Simulation summary

## caustic soda (NaOH) [R3m]
SevenNet-l3i5 (machine-learned potential) results
average volume per atom: 10.6 Å^3/atom
experiment: NaOH (P21/m): volume 10.98 Å³/atom (diffraction)

## intermetallic PdAuIn [Imma]
PET-OMat-S (machine-learned potential) results
average volume per atom: 21.5 Å^3/atom

## V2WSiGe5 [P1]
PBEsol results
average volume per atom: 14.2 Å^3/atom

## scandium nickel sulfide Sc2Ni2S7 [Fd-3m]
PBEsol results
average volume per atom: 16.9 Å^3/atom

## TaWS2Se2 [P-3m1]
r2SCAN+D3(BJ)-ATM results
average volume per atom: 20.2 Å^3/atom

## Mg2Hg4SSe5 [P3m1]
r2SCAN results
average volume per atom: 27.9 Å^3/atom

## scandium iron vanadium oxide Sc2FeVO6 [R3], under biaxial strain of -1.6% in the (0001) plane
HSE06 results
average volume per atom: 10.7 Å^3/atom

## Ge7C [P-43m], -1.6% biaxial strain in the (111) plane
CHGNet 0.3.0 (machine-learned potential) results
average volume per atom: 20.0 Å^3/atom

## Mg2SiTe4 [I-42m]
PBEsol results
average volume per atom: 33.4 Å^3/atom

## Zr6FeBi2 [P-62m]
r2SCAN+rVV10 results
average volume per atom: 21.9 Å^3/atom

## Sc8TeO3 [I4mm]
MACE-MPA-0 (machine-learned potential) results
average volume per atom: 19.8 Å^3/atom

## SnGe14Si [P3m1]
PBEsol results
average volume per atom: 23.4 Å^3/atom